Computed values

* WS$_2$ in P6$_3$/mmc, #194, +1.5% shear, axes [11-20] and [0001]: PBE+D3(BJ) (remark: doubtful) m$_e$* 0.50 mₑ
* LaAl$_2$Ge$_2$ in P-3m1, #164, biaxially strained by +1.5% in the (0001) plane: GGA-PBE DOS within ~0.2 eV of E$_F$ 0.355 states/eV per atom, strain energy per atom 3.276 meV/atom, mean biaxial stress (tension positive) 1.488 GPa
* NbW3S7Se in P3m1: optB88-vdW calculated band gap 0.0 eV
* Ca$_3$PbF$_8$ in P4/mmm, #123: r²SCAN m$_e$* 1.29 mₑ
* zincblende CdSe in F-43m, #216: r²SCAN shear modulus (VRH average) 15.10 GPa, modulus of elasticity (Hill average) 41.29 GPa, c$_{11}$ 63.17 GPa, c$_{12}$ 46.32 GPa, c$_{44}$ 22.30 GPa [observed: CdSe (F-43m): Young's modulus 53 GPa (film, on GaSb (211)B substrate, nanoindentation); CdSe (P63mc): shear modulus 15.3 GPa]
* YAlN$_2$ in I4$_1$/amd, #141: GGA-PBEsol a 4.681 Å, lattice constant c 8.549 Å, ρ$_{calc}$ 5.102 g/cc, ⟨d$_{NN}$⟩ 2.041 Å
* Au2Pb in Fd-3m: PET-OMat-S (machine-learned potential) mean atomic volume 22 A^3/atom [observed: volume 20.75 Å³/atom (diffraction)]
* CaSrHf$_2$O$_6$ in P4/mmm, #123: GGA-PBEsol m$_e$* 0.47 mₑ